First-principles data

With r2SCAN, we obtain for CoFeTi(301) surface (space group Imma) a vacuum work function of 3.96 eV.
With r2SCAN, we obtain for GaNi5Te2(001) surface (space group I4/mmm) a vacuum work function of 4.37 eV.
Calculations on ZrSi2-type HfSi2(010) surface with r2SCAN yield a vacuum work function of 4.25 eV. Measurements on HfSi2 (Cmcm) find a work function of 4.51 eV (298 K).
With r2SCAN, we obtain for the (001) surface of Nb3Cu (space group P4/nmm) a vacuum work function of 4.63 eV.
Calculations on ZnW3Ta2(001) surface (space group P4/nmm) with r2SCAN yield a vacuum work function of 4.36 eV.
With r2SCAN, we obtain for Ru2LaSbN(110) surface (space group Cmcm) a vacuum work function of 2.72 eV.
With r2SCAN, we obtain for the (0001) surface of TiW4C5 (space group R-3m) a vacuum work function of 3.15 eV.
With r2SCAN, we obtain for Zr7Hf2N10(0001) surface (space group R-3m) a vacuum work function of 5.94 eV.
With r2SCAN, we obtain for the (210) surface of Hf2NbSi2 (space group P4/mbm) a vacuum work function of 4.11 eV.
Calculations on the (001) surface of Sc2B3C (space group Fmmm) with r2SCAN yield a vacuum work function of 3.28 eV.
Calculations on AlFeMn2(001) surface (space group Pmma) with r2SCAN yield a vacuum work function of 4.21 eV.
With r2SCAN, we obtain for Co2LuP2(103) surface (space group I4/mmm) a vacuum work function of 3.93 eV.
Calculations on ZnPt2(210) surface (space group Pnma) with r2SCAN yield a vacuum work function of 5.19 eV.
With r2SCAN, we obtain for In3Cu3Pd4Ni2(103) surface (space group P4/mmm) a vacuum work function of 4.49 eV.
With r2SCAN, we obtain for NiAs-type PtSb(10-11) surface (space group P6_3/mmc) a vacuum work function of 4.82 eV.
Calculations on orthorhombic IrSi(011) surface with r2SCAN yield a vacuum work function of 4.82 eV. Measurements on IrSi (Pnma) find a work function of 5.08 eV (photoemission in UHV).
With r2SCAN, we obtain for SnHfRh2(301) surface (space group I4/mmm) a vacuum work function of 4.43 eV.
Calculations on NbS3-HP(10-1) surface with r2SCAN+rVV10 yield a vacuum work function of 5.09 eV.
Calculations on Re3Nb2Ta(10-10) surface (space group P-3m1) with r2SCAN yield a vacuum work function of 3.99 eV.
With PBEsol, we obtain for Ti9Li2N12(001) surface (space group C2/m) a vacuum work function of 2.72 eV.
With r2SCAN, we obtain for Zr5Ge4(101) surface (space group P4_12_12) a vacuum work function of 4.42 eV.
With r2SCAN+rVV10, we obtain for Y5Ge3(11-22) surface (space group P6_3/mcm) a vacuum work function of 3.33 eV.
With r2SCAN, we obtain for CoSb2(001) surface (space group P2_12_12) (non-spin-polarized) a vacuum work function of 4.50 eV.
Calculations on Heusler SnHfPd2(110) surface with PBEsol yield a vacuum work function of 4.34 eV.
With r2SCAN, we obtain for the (130) surface of ScGe2 (space group Cmcm) a vacuum work function of 4.18 eV.
Calculations on BiHgSr2(101) surface (space group P4/mmm) with r2SCAN+rVV10 yield a vacuum work function of 2.64 eV.
With r2SCAN, we obtain for the (010) surface of Ba3Cu4Si2 (space group Cmmm) a vacuum work function of 2.72 eV.
Calculations on Rh2Y2Si(111) surface (space group C2/c) with r2SCAN yield a vacuum work function of 2.89 eV.
Calculations on PtNi3Mg2(010) surface (space group Cmcm) with r2SCAN yield a vacuum work function of 4.08 eV.
Calculations on ThGe2(130) surface (space group Cmcm) with r2SCAN yield a vacuum work function of 3.89 eV.
Calculations on AuHf10C8S3(001) surface (space group C2/m) with r2SCAN yield a vacuum work function of 5.32 eV.
With r2SCAN, we obtain for HgTa5(001) surface (space group C2/m) a vacuum work function of 4.90 eV.